{"compound": "Sn₂SiGeTe₈", "space_group": "Pmmm, no. 47", "method": "DFT-PBEsol", "volume [Å³/atom]": 32}
{"compound": "Na3CrB2O6", "space_group": "P21/c", "method": "PBE+U", "lattice constant a [Å]": 5.134, "lattice constant b [Å]": 5.966, "lattice constant c [Å]": 10.12, "β of the conventional cell [°]": 120.1}
{"compound": "CaCdAl", "space_group": "P-62m", "method": "AM05", "density of states within about 0.2 eV of the Fermi level [states/eV per atom]": 0.574}
{"compound": "ilmenite-type AgBiO₃", "system": "-2.4% biaxial (0001) strain at constant perpendicular cell length", "method": "DFT-PBEsol", "energy relative to the unstrained cell [meV/atom]": 17.27, "mean in-plane stress, positive in tension [GPa]": -8.034}
{"compound": "GaHg", "space_group": "P213", "system": "+1% uniaxial strain along [001]", "method": "DFT-PBE", "density of states within about 0.2 eV of the Fermi level [states/eV per atom]": 0.446, "uniaxial stress, positive in tension [GPa]": -0.097}
{"compound": "Hf3WCN3", "space_group": "P4mm", "method": "DFT-r2SCAN", "formation energy [eV/atom]": -1.3}
{"compound": "Pt3NiAl4", "space_group": "R3", "system": "+1.2% biaxial strain in the (0001) plane", "method": "DFT-PBEsol", "energy relative to the unstrained cell [meV/atom]": 3.890, "mean in-plane stress, positive in tension [GPa]": 3.707}
{"compound": "Sc₅AlN₆", "space_group": "P31m, no. 157", "method": "DFT-PBE", "mean electron effective mass [m_e]": 0.48}
{"compound": "zinc-blende GaAs", "space_group": "F4̄3m, no. 216", "system": "pressurized to 4 GPa", "expt.": "GaAs (F-43m) at ambient pressure: band gap 1.42 eV (300 K, bulk)", "method": "PBE+D3(BJ)", "calculated smallest direct gap [eV]": 0.785}
{"compound": "SiSe₂", "space_group": "Pa3̄, no. 205", "system": "fixed SiS₂ cell", "method": "DFT-PBEsol", "density of states within about 0.4 eV of the Fermi level [states/eV per atom]": 0.260}
{"compound": "W₂MoReTe₈", "space_group": "Pm, no. 6", "system": "under uniaxial strain of +1.6% in the [100] direction, other dimensions fixed", "method": "PBE+D3(BJ)", "density of states within about 0.4 eV of the Fermi level [states/eV per atom]": 0.373, "energy relative to the unstrained cell [meV/atom]": 3.072, "uniaxial stress, positive in tension [GPa]": 2.561}
{"compound": "wurtzite CdTe", "space_group": "P63mc", "system": "started as Cmc21", "expt.": "CdTe (P63mc): band gap 1.47 eV (film, UV-Vis absorption)", "method": "B3LYP", "calculated smallest direct gap [eV]": 1.655}
{"compound": "Li2ScTiRh4", "space_group": "R-3m", "method": "DFT-PBE", "formation energy [eV/atom]": -0.6}
{"compound": "alpha-Al₂O₃", "method": "PBE+D3(BJ)", "remark": "doubtful: it includes the strain energy of another functional's geometry", "energy relative to the C2/m structure [meV/atom]": -34.85}
{"compound": "Sn₂Ge₂SeTe₃", "space_group": "Cm, no. 8", "system": "-0.75% uniaxial strain parallel to [001]", "method": "GLLB-SC", "hole mass (harmonic mean over directions) [m_e]": 0.265}
{"compound": "Ge3Si3N8", "space_group": "P-6", "method": "rSCAN", "remark": "doubtful: it includes the strain energy of another functional's geometry", "formation energy [eV/atom]": -0.7}